Simulation summary

With DFT-r2SCAN, we obtain for InGaAsSb [P4mm] (+0.75% biaxial strain in the (001) plane) a volume of 26 Å³/atom.
Calculations on AgSbO₃ [C2/m] with DFT (LDA) yield a volume of 14 Å³/atom. As measured, AgSbO3 (Fd-3m) has a volume of 13.44 Å³/atom (298 K, diffraction).
With DFT-PBEsol, we obtain for CsKLi₂ZrS₄ [P2] a volume of 27 Å³/atom.
Calculations on K₂PbCl₆ [P3̄m1] with HISS+SOC yield a volume of 31 Å³/atom.